Computed values

Compound, Space group, Method, Isotropic shear modulus [GPa], Isotropic Young's modulus [GPa], Isotropic Poisson's ratio, Elastic constant C11 [GPa], Elastic constant C12 [GPa], Elastic constant C13 [GPa], experimental value
mcconnellite (CrCuO2), -, revPBE+D3, 50.2, 136, 0.351, 191, 71.4, 140, C11 242 GPa (experimental value quoted from Aktas et al.)
C2Cr3, Pnma, PBE+D3, 184, 467, 0.271, 521, 233, 242, "shear modulus 182 GPa (polycrystal, ultrasonic interferometry), Young's modulus 386 GPa (ceramic, 298 K, self-bonded sintered compact), Poisson's ratio 0.28"
ZrB12, Fm-3m, r2SCAN+D4, 220, 506, 0.152, 456, 136, 136, "C11 443 GPa (low-temperature measurement), C12 129 GPa (low-temperature measurement)"
rock-salt LiCl, Fm-3m, r2SCAN+D3, 26.5, 64.4, 0.213, 68.5, 21.9, 21.9, "shear modulus 20.04 GPa (rock salt, 300 K, Hill average of single-crystal constants, ultrasonic pulse), Young's modulus 47.97 GPa (NaCl structure, polycrystal, 298 K, Voigt-Reuss-Hill average of single-crystal constants, from single-crystal elastic constants), Poisson's ratio 0.248 (NaCl structure, polycrystal, 298 K, Voigt-Reuss-Hill average of single-crystal constants, from single-crystal elastic constants), C11 49.27 GPa (single crystal, 300 K), C12 22.23 GPa (NaCl type, single crystal, 299 K)"
BaF4Zn, Cmc21, BLYP, 21.1, 56.1, 0.327, 110, 39.3, 57.2, -
alpha-B3BiO6, -, PBE0, 28.8, 73.0, 0.268, 186, 70.0, 62.7, -
cubic Laves phase Al2Ce, -, revPBE, 48.8, 118, 0.214, 148, 29.9, 29.9, Poisson's ratio 0.168
CsCl-type ClTl, -, vdW-DF3-opt2, 12.0, 31.6, 0.317, 47.2, 19.6, 19.6, "shear modulus 9 GPa, Young's modulus 25 GPa, Poisson's ratio 0.33 (CsCl type, 300 K, Hill average from single-crystal constants, ultrasonic pulse), C11 40.3 GPa (single crystal), C12 15.3 GPa (single crystal)"
β-AgI, -, HSE06+D3, 3.98, 11.5, 0.442, 37.4, 30.7, 28.5, "shear modulus 4.39 GPa (wurtzite, 298 K, Hill average of measured single-crystal constants, ultrasonic pulse), Young's modulus 12 GPa (β), Poisson's ratio 0.4 (β), C11 29.3 GPa (β, single crystal, 298 K, constant electric field), C12 21.3 GPa (wurtzite, 298 K), C13 19.6 GPa (wurtzite, 298 K)"
rock salt BrNa, -, PBE0, 12.2, 30.5, 0.252, 41.4, 10.0, 10.0, "shear modulus 11.6 GPa, Young's modulus 29.26 GPa (NaCl structure, polycrystal, 298 K, Voigt-Reuss-Hill average of single-crystal constants, from single-crystal elastic constants), Poisson's ratio 0.26, C11 39.7 GPa (300 K), C12 10.13 GPa (single crystal, 298 K)"
galaxite (Al2MnO4), -, BLYP, 77.9, 203, 0.303, 246, 135, 135, "shear modulus 88.7 GPa (single crystal, Brillouin scattering), C11 271.3 GPa (single crystal, Brillouin scattering), C12 164.8 GPa (single crystal, Brillouin scattering)"
face-centered cubic Sr, -, rev-vdW-DF2, 7.20, 18.1, 0.259, 15.3, 11.1, 11.1, "shear modulus 6.03 GPa, Young's modulus 16 GPa (fcc), Poisson's ratio 0.28 (fcc, polycrystal, derived from measured elastic moduli), C11 14.7 GPa (single crystal, 298 K), C12 9.9 GPa (single crystal, 298 K)"
SrIn2As2, P63/mmc, revPBE, 26.8, 65.4, 0.221, 75.5, 18.7, 21.5, -
LiGaO2, Pna21, PBE, 47.2, 120, 0.267, 165, 63.9, 48.0, -
La2Zr2O7, Fd-3m, rev-vdW-DF2, 85.7, 219, 0.276, 270, 109, 109, "shear modulus 94.2 GPa (pyrochlore, ceramic, 298 K, fully dense value, ultrasonic pulse-echo), Young's modulus 239 GPa (powder), Poisson's ratio 0.268 (pyrochlore, 298 K, ultrasonic pulse-echo)"
zinc blende CdSe, -, LAK, 14.9, 40.7, 0.362, 61.2, 43.1, 43.1, "CdSe (F-43m): Young's modulus 53 GPa (film, on GaSb (211)B substrate, nanoindentation); CdSe (P63mc): shear modulus 15 GPa (polycrystal, 298 K), Poisson's ratio 0.37"
α-BW, I41/amd, r2SCAN+rVV10, 225, 561, 0.246, 606, 246, 243, "BW (β, orthorhombic Bf CrB-type, Cmcm): Young's modulus 608 GPa"
B2CLuNi2, I4/mmm, r2SCAN+D3, 85.7, 226, 0.320, 312, 180, 139, "C11 293.9 GPa (77 K, ultrasonic phase method), C12 163.4 GPa (77 K, ultrasonic phase method)"
pyrope (Al2Mg3O12Si3), -, optB88-vdW, 87.1, 222, 0.275, 283, 105, 105, "shear modulus 92 GPa (pyrope, garnet, single crystal, 298 K), Poisson's ratio 0.27 (pyrope, 298 K), C11 295 GPa (pyrope, garnet, single crystal, 298 K), C12 117 GPa (pyrope, garnet, single crystal, 298 K)"
spinel MnFe2O4, Fd-3m, r2SCAN+U, 64.5, 172, 0.333, 229, 143, 143, -
BiMn2O5, Pbam, vdW-DF2, 64.2, 164, 0.281, 147, 94.5, 71.7, -
γ-BrCu, -, RPBE, 12.0, 32.1, 0.341, 42.4, 29.2, 29.2, "C11 43.5 GPa, C12 34.9 GPa"
CsCl-type CdTm, -, PBE0, 35.5, 90.0, 0.267, 88.4, 52.5, 52.5, -
bixbyite In2O3, -, AM05, 60.5, 161, 0.328, 237, 115, 115, "In2O3 (phase not stated): Young's modulus 160.03 GPa (film, 298 K, crystallised by plasma bombardment at -800 V bias, on glass, 30 nm indentation depth, nanoindentation)"
pseudobrookite-type MgO5Ti2, -, vdW-DF3-opt2, 73.8, 193, 0.310, 316, 152, 107, Young's modulus 250 GPa (298 K)
B1 BaO, -, revTPSS, 36.0, 92.8, 0.289, 129, 45.6, 45.6, "shear modulus 35.4 GPa, Poisson's ratio 0.287 (rock salt, 296 K, adiabatic, Hill average of single-crystal constants, ultrasonic pulse), C11 126.14 GPa (rock salt, 298 K), C12 48.1 GPa (single crystal, 293 K, ultrasonic)"
AuGa2, Fm-3m, PBE+D3, 16.8, 47.1, 0.402, 94.3, 73.5, 73.5, -
monoclinic ZrO2, P21/c, MS2, 89.3, 230, 0.286, 306, 170, 81.4, "shear modulus 97 GPa (baddeleyite), Young's modulus 245 GPa (monoclinic), Poisson's ratio 0.3 (monoclinic, ceramic)"
corundum-type O3Ti2, -, PBEsol, 89.1, 237, 0.330, 353, 181, 174, "shear modulus 94.5 GPa, Poisson's ratio 0.302 (α-Al2O3 type, 296 K, Hill average of single-crystal constants, ultrasonic pulse)"
RbCaF3, Pm-3m, MS2, 28.5, 72.3, 0.270, 115, 21.0, 21.0, "shear modulus 27.28 GPa (cubic perovskite, 298 K, Hill average of measured single-crystal elastic constants, ultrasonic pulse), Poisson's ratio 0.27 (cubic perovskite, 298 K, Hill average of measured single-crystal elastic constants, ultrasonic pulse)"
sursassite Al3H3Mn2O14Si3, -, MS2, 80.4, 203, 0.264, 228, 93.9, 88.4, -
orthorhombic AsCr, -, revPBE+D3, 83.5, 199, 0.190, 214, 80.7, 66.6, -